Computed values

InSe (space group R3m) was studied in SevenNet-l3i5+D3(BJ) (machine-learned potential) (remark: without LO-TO splitting), where its highest-frequency Γ mode without LO–TO splitting equals 213 cm^-1. In the lab, it shows a highest zone-centre phonon of 225 cm⁻¹ (γ (3R), single crystal, A1 nonpolar mode, Raman scattering).

HgZnTe2 (space group P3m1) was studied in GGA-PBEsol (remark: without LO-TO splitting), where its highest-frequency Γ mode without LO–TO splitting equals 174 cm^-1.

A free-standing 2D crystal of Sn2GeSe6 (under an in-plane biaxial strain of +6%) was studied in DFT-LDA (remark: without LO-TO splitting), where its highest-frequency Γ mode without LO–TO splitting equals 251 cm^-1.

Within r²SCAN, LaCd2 (space group P6/mmm, no. 191) (remark: without LO-TO splitting) is found to have a highest-frequency Γ mode without LO–TO splitting of 133 cm^-1.

D022 tantalum trialuminide (under uniaxial strain of +2% in the [001] direction) was studied in vdW-DF-C09 (remark: without LO-TO splitting), where its highest-frequency Γ mode without LO–TO splitting equals 365 cm^-1.

Within GGA-PBEsol, strontium metaplumbate (SrPbO3) (space group Pm-3m, no. 221) (remark: without LO-TO splitting) is found to have a highest-frequency Γ mode without LO–TO splitting of 626 cm^-1.

Within PET-MAD-S 1.6+D3(BJ) (machine-learned potential), HgZn3Se2Te2 (space group Pmm2, no. 25) (under uniaxial strain of +1% in the [100] direction) (remark: without LO-TO splitting) is found to have a highest-frequency Γ mode without LO–TO splitting of 214 cm^-1.

TiRh (space group Pm-3m) (on the lattice of FeRh) was studied in r²SCAN (remark: without LO-TO splitting), where its highest-frequency Γ mode without LO–TO splitting equals 246 cm^-1.

Ge7Si3 (space group R3m, no. 160) was studied in Tersoff (force field) (remark: without LO-TO splitting), where its highest-frequency Γ mode without LO–TO splitting equals 499 cm^-1.

Within Stillinger-Weber (force field), a free-standing 2D crystal of MoSSe (under an in-plane biaxial strain of +0.5%) (remark: without LO-TO splitting) is found to have a highest-frequency Γ mode without LO–TO splitting of 490 cm^-1.

Within DFT-LDA, Zn2SeTe (space group R3m, no. 160) ((0001) biaxial strain, ε = +1%) (remark: without LO-TO splitting) is found to have a highest-frequency Γ mode without LO–TO splitting of 229 cm^-1.

CdI2-type hafnium(IV) selenide was studied in optB88-vdW (remark: without LO-TO splitting), where its highest-frequency Γ mode without LO–TO splitting equals 213 cm^-1.

Within WC, a free-standing 2D crystal of titanium disulphide (TiS2) (remark: without LO-TO splitting) is found to have a highest-frequency Γ mode without LO–TO splitting of 382 cm^-1.

Within PET-OMat-S (machine-learned potential), Sn2C3Si3 (space group Cm, no. 8) (remark: without LO-TO splitting) is found to have a highest-frequency Γ mode without LO–TO splitting of 914 cm^-1.

A free-standing 2D crystal of InSbSTe2 was studied in GGA-PBE (remark: without LO-TO splitting), where its highest-frequency Γ mode without LO–TO splitting equals 222 cm^-1.

zinc-blende gallium monophosphide (under uniaxial strain of -1% in the [110] direction) was studied in GFN1-xTB (tight binding) (remark: without LO-TO splitting), where its highest-frequency Γ mode without LO–TO splitting equals 306 cm^-1. As measured, unstrained GaP (zincblende, F-43m) has a highest zone-centre phonon of 365 cm⁻¹ (quoted experimental phonon frequency).